With r²SCAN, we obtain for BiVO4 (Cmmm) a cell volume per atom of 12.7 Å^3/atom. When BiVO4 (Pbcn) is measured, the volume is 13.44 Å³/atom (diffraction).